Simulation summary

Formula & Symmetry & System & Method & Remark & Result & measured \\
\hline
Hf2Pt3S2Se8 & P-3m1, No. 164 & - & DFT (LDA) & doubtful: it includes the strain energy of another functional's geometry & enthalpy of formation -0.84 eV atom⁻¹ & - \\
rutile TiO2 & - & under uniaxial strain of +4.5% in the [110] direction & DFT-PBEsol & - & calculated electronic band gap 1.85 eV & unstrained TiO2 (rutile, P42/mnm): band gap = 3.0 eV (bulk) \\
vacancy-ordered double perovskite Cs2TeCl6 & Fm-3m, No. 225 & - & GW (G₀W₀@PBE) & - & calculated direct gap E_g,dir 4.464 eV & - \\
Nb2CS & Pmc21, No. 26 & P = 4.5 GPa & DFT-r2SCAN & - & mean density of states in a window of roughly ±0.2 eV centred on E_F 0.211 states/eV per atom & - \\
MoS2 & - & sheet, +1.2% biaxial strain in its plane & WC & - & E_vac − E_VBM 5.93 eV & - \\
TaNbC2 & Imma, No. 74 & - & DFT-PBE & - & enthalpy of formation -0.65 eV atom⁻¹ & - \\
BaHoFe2O5 & Pmma & - & PBE+U & - & V/N 13.4 A^3/atom & volume = 12.94 Å³/atom (diffraction) \\
In2PSb & P3m1, No. 156 & - & PBE+D3 & - & mean density of states in a window of roughly ±0.2 eV centred on E_F 0.049 states/eV per atom & - \\
WTe2 & - & sheet, +0.8% biaxial strain in its plane & DFT-PBE & - & lowest zone-center optical phonon frequency (negative if imaginary) 118.3 1/cm & - \\
AuSbS2 & C2/m, No. 12 & - & DFT-PBE & - & average nearest-neighbor distance at the 6-coordinate S site 2.826 Å & - \\
HfSi3O8 & P2 & +0.75% biaxial strain in the (001) plane & DFT-r2SCAN & - & calculated direct gap E_g,dir 5.447 eV & - \\
NbZrTi2Si4 & Pmmm, No. 47 & under uniaxial strain of +2.4% in the [001] direction & DFT (LDA) & - & mean density of states in a window of roughly ±0.2 eV centred on E_F 0.521 states/eV per atom & - \\
L12 Fe3Pt & Pm-3m & - & r2SCAN+rVV10 & - & mean density of states in a window of roughly ±0.2 eV centred on E_F 0.966 states/eV per atom; DOS spin polarization near E_F -74.73 %; maximum site-projected spin moment 3.060 μ_B & ordered moment = 2.7 μB (for Fe) \\
ZrMoS4 & P-6m2, No. 187 & -1.6% biaxial strain parallel to (0001) & PBE+D3(BJ) & without LO-TO splitting & maximum zone-center phonon frequency (no LO-TO splitting) 436 1/cm & - \\
ReNbMo2S8 & P-6m2 & - & DFT-PBE & doubtful: it includes the strain energy of another functional's geometry & enthalpy of formation -0.81 eV atom⁻¹ & - \\
MgGeO3 ilmenite & - & P = 2.5 GPa & MACE-MPA-0 (machine-learned potential) & - & V/N 9.9 A^3/atom & MgGeO3 (R-3) at ambient pressure: volume = 9.67 Å³/atom (diffraction) \\
Sc2GaN3 & P-6m2, No. 187 & - & DFT-r2SCAN & - & polycrystalline shear modulus in the Voigt-Reuss-Hill approximation 76.15 GPa; Young's modulus (Voigt–Reuss–Hill average) 199.4 GPa; Hill-averaged Poisson ratio 0.309; polycrystalline longitudinal elastic wave velocity v_l 7.897 km/s; shear sound speed (polycrystalline) 4.148 km/s & - \\
Ag4NiO3 & C2/c, No. 15 & - & DFT-r2SCAN & - & net magnetization 0.00 μB/atom & - \\
NbWS4 & Cm & +0.8% uniaxial strain along [001] & GFN1-xTB (tight binding) & - & V/N 16.4 A^3/atom & - \\
Lu2NbVO8 & I-4, No. 82 & - & DFT-PBE & doubtful & hole effective mass m_h* harmonically averaged over directions 2.509 mₑ & - \\
NaHZnP2O7 & P-1 & - & PBE+D3 & doubtful: it includes the strain energy of another functional's geometry & enthalpy of formation -2.03 eV atom⁻¹ & - \\
Pb3ZrTi2O9 & P4mm, No. 99 & -2% biaxial strain parallel to (001) & DFT-PBEsol & - & calculated direct gap E_g,dir 2.418 eV & - \\
ScBiO3 & Cc, No. 9 & - & DFT-PBEsol & - & a 9.834 Å; b 5.783 Å; unit-cell parameter c 10.02 Å; D_calc 7.423 g/cm3; mean nearest-neighbor separation 2.106 Å; lattice parameter β (conventional cell) 108.5 deg & - \\
La2S2Te & I4/mmm, No. 139 & P = 4 GPa & GW (G₀W₀@PBE) & - & calculated electronic band gap 1.54 eV & - \\
Al3As2Sb & P3m1, No. 156 & - & PET-MAD-S 1.6 (machine-learned potential) & without LO-TO splitting & maximum zone-center phonon frequency (no LO-TO splitting) 367 1/cm & - \\
GePb2C2 & R3m, No. 160 & - & rev-vdW-DF2 & - & enthalpy of formation 0.81 eV atom⁻¹ & - \\
AuIn2Sb2 & Aea2 & - & DFT-PBEsol & doubtful & mean density of states in a window of roughly ±0.2 eV centred on E_F 0.449 states/eV per atom & - \\
CO2 & P42/mnm, No. 136 & - & DFT-PBE & - & D_calc 2.370 g/cm3; mean nearest-neighbor separation 1.469 Å; a 5.359 Å; unit-cell parameter c 2.148 Å; average nearest-neighbor distance at the 6-coordinate C site 1.695 Å & CO2 (solid, Pa-3): density = 1.6 g/cm³ \\
TaVO5 & P2/m, No. 10 & P = 10 GPa & DFT-PBEsol & doubtful & electron effective mass m* 0.84 mₑ & - \\
BaTiO3 & Pm-3m & - & PET-OMat-S (machine-learned potential) & - & V/N 13.1 A^3/atom & volume = 12.86 Å³/atom (diffraction) \\
HfF2I2 & Cmmm, No. 65 & P = 1.5 GPa & PBE+D3(BJ) & without LO-TO splitting & maximum zone-center phonon frequency (no LO-TO splitting) 467 1/cm & - \\
InGa3N4 & P3m1, No. 156 & under uniaxial strain of -1.6% in the [0001] direction & GFN1-xTB (tight binding) & - & E(ε) − E(0) 1.817 meV/atom; applied uniaxial stress (σ > 0 for tension) -2.620 GPa & - \\